First-principles data

## C15 HfNi2 (Fd-3m), Pt-for-Ni substitution, 1 in every 16 substituted
PBE results
substitutional energy: -0.82 eV

## orthorhombic NiGe(010) slab, film 6.9 angstroms in thickness
PBEsol results
electronic density of states near the Fermi level (within about 0.4 eV): 0.520 states/eV per atom

## GeSi2N4(010) slab (P21/m), film 7.4 angstroms in thickness
PBEsol results
EA: 4.80 eV

## IrCo2Ni3Al6 (Fmmm)
PBE results
length of lattice vector a: 5.760 angstrom
b lattice parameter: 5.761 angstrom
cell parameter along the c axis: 17.80 angstrom

## low cristobalite (SiO2), (001)-oriented surface, film 6.9 angstroms in thickness
HSE06@PBE results
theoretical minimum vertical band gap: 5.564 eV
experiment: bulk SiO2 (P42/mnm): optical gap = 8.75 eV (single crystal, 290 K, optical absorption threshold)

## ScInN2 (P3m1)
r²SCAN+D3(BJ)-ATM results
remark: doubtful
hole conductivity effective mass (directional harmonic mean): 0.586 m₀

## Mo (Im-3m), (001) surface, 9.5 Å film
rSCAN results
work function Φ: 3.88 eV
experiment: work function = 4.53 eV (bcc, single crystal, (001) face)

## Al3As2Sb(11-20) slab (P3m1), film 4.2 angstroms in thickness
PET-OMat-S (machine-learned potential) results
surface energy γ: 0.49 J m-2

## Sn2SeTe(11-20) slab (R-3m), film 8.7 angstroms in thickness
r²SCAN results
ionisation energy: 4.71 eV

## SrLa(11-20) slab (P-6m2), film 11.6 angstroms in thickness
PBE+D3(BJ) results
work function Φ: 2.54 eV

## Zn2SeS (P-4m2), Cl-for-Se substitution, doped at 1 in 8, biaxially strained by +2% in the (001) plane
LDA results
theoretical maximum gap around the Fermi energy: 1.518 eV
theoretical occupied-unoccupied gap: 0.000 eV

## Sc6InAlC2 (P4/mmm), Ti-for-Sc substitution (site 3 of 3), 1 in every 18 substituted
PBEsol results
length of lattice vector a: 4.480 angstrom
cell parameter along the c axis: 8.891 angstrom
average distance from the dopant site to its 2 nearest neighbors: 2.123 angstrom
volumetric strain based on volume per atom: -1.317 %

## rock salt KI
HSE06@PBE results
theoretical maximum gap around the Fermi energy: 4.837 eV
theoretical occupied-unoccupied gap: 4.837 eV
experiment: band gap = 6.3 eV (rocksalt, 80 K, direct, Γ15(3/2)-Γ1 interband threshold, optical absorption)

## rock salt ScAs (Fm-3m), neutral F interstitial, 32-site supercell
PBEsol results
electronic density of states near the Fermi level (within about 0.4 eV): 0.164 states/eV per atom

## rock salt RbH (Fm-3m), neutral H monovacancy, 32-site supercell
PBE results
theoretical maximum gap around the Fermi energy: 2.098 eV
theoretical occupied-unoccupied gap: 0.479 eV
experiment: undoped RbH (Fm-3m): band gap = 4.91 eV (powder, optical transmission)

## VWSi (P-62m)
PET-OMat-S (machine-learned potential) results
bulk modulus K: 216 GPa